CaAlGeH (P3m1) by RPA@r²SCAN => ΔEf -0.51 eV/atom
cubic LiRhO2 (lithium rhodium oxide) (Fd-3m) by DFT (PBEsol) => ΔEf -1.31 eV/atom
Pb3TeSe8 (R-3m) by rVV10 => ΔEf -0.05 eV/atom
tetragonal CaCu2GaAl intermetallic (I-4m2) by PET-OMAD-S (machine-learned potential) => ΔEf -0.28 eV/atom
KHI2 (C2/c) by r²SCAN+rVV10 => ΔEf -0.99 eV/atom
Mo2AlC (R-3m) by r2SCAN meta-GGA => ΔEf -0.12 eV/atom
tetragonal TaAgAl intermetallic (P4/nmm) by HSE06 hybrid DFT (remark: doubtful: it includes the strain energy of another functional's geometry) => ΔEf -0.09 eV/atom
Lu4Ti2MgZnN2 (I4/mmm) by r²SCAN+rVV10 => ΔEf -0.86 eV/atom
tetragonal TiAu2Zn intermetallic (P4/mmm) by MACE-MPA-0 (machine-learned potential) => ΔEf -0.34 eV/atom
cubic ZrCo3B (zirconium cobalt boride) (Pm-3m) by DFT-LDA => ΔEf -0.52 eV/atom
rhombohedral Hf2Nb5 intermetallic (R-3m) by HSE06 hybrid DFT => ΔEf 0.12 eV/atom
tetragonal BaZnAg2Ga intermetallic (I4mm) by HSE06 hybrid DFT => ΔEf -0.24 eV/atom
orthorhombic TaNb2V3Mn6 intermetallic (Cmmm) by DFT (PBEsol) (remark: doubtful: it relaxed to a cell whose proportions differ from the given one's by over 8%) => ΔEf -0.22 eV/atom
tetragonal LiSr2AgO4 (lithium strontium silver oxide) (P4/mmm) by DFT (PBEsol) => ΔEf -1.89 eV/atom
trigonal Ta2NbV2N5 (tantalum niobium vanadium nitride) (P3m1) by PET-OMAD-S (machine-learned potential) => ΔEf -1.33 eV/atom
hexagonal HfGaAl intermetallic (P-6m2) by DFT-LDA => ΔEf -0.37 eV/atom
trigonal NbW3Ru2C3 (niobium tungsten ruthenium carbide) (P3m1) by revTPSS (remark: doubtful: it includes the strain energy of another functional's geometry) => ΔEf 0.07 eV/atom
tetragonal Zr2Co intermetallic (I4/mmm) by r2SCAN meta-GGA => ΔEf -0.21 eV/atom; vs lab value: Zr2Co (I4/mcm): formation enthalpy -79.3 kJ/mol, or -0.274 eV per atom (by direct synthesis calorimetry)
W2NiSi (P4/mmm) by DFT (PBEsol) => ΔEf 0.02 eV/atom
tetragonal HfCoGe (hafnium cobalt germanide) (P4/nmm) by BEEF-vdW => ΔEf -0.58 eV/atom
rhombohedral Cd2HgMnS4 (cadmium mercury manganese sulfide) (R3m) by DFT (PBEsol) (remark: not the ground state) => ΔEf -0.47 eV/atom
GeNb2GaSb2 (P-4m2) by PET-OMat-S (machine-learned potential) => ΔEf -0.32 eV/atom
Sr3PBr3 (Pm-3m) by DFT (PBEsol) => ΔEf -1.92 eV/atom
Ag2Ga2GeO6 (C2/m) by DFT (PBEsol) => ΔEf -1.36 eV/atom
V2Os (P-3m1) by DFT (PBEsol) => ΔEf -0.36 eV/atom
monoclinic Cd3Zn2Se3STe (Cm) by DFT (PBEsol) => ΔEf -0.56 eV/atom
orthorhombic Sc2Mn2NiRh3 intermetallic (Fmmm) by r2SCAN meta-GGA => ΔEf -0.72 eV/atom
orthorhombic YCoAl2 intermetallic (Cmcm) by r2SCAN meta-GGA => ΔEf -0.51 eV/atom
rhombohedral Ta2Cr3Mn intermetallic (R-3m) by r²SCAN+rVV10 => ΔEf 0.04 eV/atom
cubic Sc6AlGaN2 (scandium aluminum gallium nitride) (Fm-3m) by r2SCAN meta-GGA => ΔEf -1.27 eV/atom
rhombohedral RuPtNiSi3 (ruthenium platinum nickel silicide) (R3m) by r2SCAN meta-GGA => ΔEf -0.30 eV/atom
tetragonal AgMgZnGaS4 (I-4) by DFT (PBEsol) => ΔEf -0.83 eV/atom